## orthorhombic IrS2 [Pnma]
optB88-vdW results
formation energy per atom: -0.48 eV atom⁻¹
measured: formation enthalpy -138 kJ/mol, or -0.4768 eV/atom

## LiInS2 [Pna21]
PBE results
formation energy per atom: -0.95 eV atom⁻¹

## mixed-valence perovskite AuCsI3
r²SCAN0 results
formation energy per atom: -0.88 eV atom⁻¹

## orthorhombic CdCeCsSe3 [Cmcm]
AM05 results
formation energy per atom: -1.28 eV atom⁻¹

## AlB2-type HfB2 [P6/mmm]
PBE results
formation energy per atom: -1.01 eV atom⁻¹
measured: formation enthalpy -80 kcal/mol (298 K)

## beta-Ge3N4
OFR2 results
formation energy per atom: -0.14 eV atom⁻¹
measured: Ge3N4 (phase not stated): formation enthalpy -68.2 kJ/mol (298 K)

## monoclinic BaKB5O9 [P21/c]
r²SCAN+rVV10 results
formation energy per atom: -2.77 eV atom⁻¹

## Ruddlesden-Popper TiSr2O4 [I4/mmm]
PET-OMat (a learned potential that was trained on PBE), at its own relaxed structure and not DFT's results
formation energy per atom: -3.05 eV atom⁻¹
measured: formation enthalpy -2309.2 kJ/mol, or -3.419 eV/atom (298 K)

## orthorhombic VInO4
rev-vdW-DF2 results
formation energy per atom: -2.17 eV atom⁻¹

## CsCl-type GaRh
optB88-vdW results
formation energy per atom: -0.60 eV atom⁻¹
measured: formation enthalpy -146.4 kJ/mol (powder, high-temperature direct synthesis calorimetry)

## Cs3Cu2I5 [Pnma]
optB86b-vdW results
formation energy per atom: -1.04 eV atom⁻¹

## tetragonal CuBiOSe [P4/nmm]
BLYP results
formation energy per atom: -0.60 eV atom⁻¹